Calculated properties

[rSCAN] trigonal ordered InAs0.5Sb0.5 [P3m1, no. 156]: atomic volume = 31.6 Å³ per atom
[GGA-PBEsol] tetragonal SrZn2Ag [P4/mmm, no. 123]: atomic volume = 20.7 Å³ per atom
[PET-OMAD-S (machine-learned potential)] tetragonal Ti2Ru3RhAl2 [P4/mmm, no. 123], biaxial ε∥ = -2%, (001) plane: atomic volume = 13.4 Å³ per atom
[optB88-vdW] cubic Nb [Im-3m, no. 229], biaxial ε∥ = +2%, (001) plane: atomic volume = 18.6 Å³ per atom [expt.: unstrained Nb (Im-3m): volume 17.98 Å³/atom (diffraction)]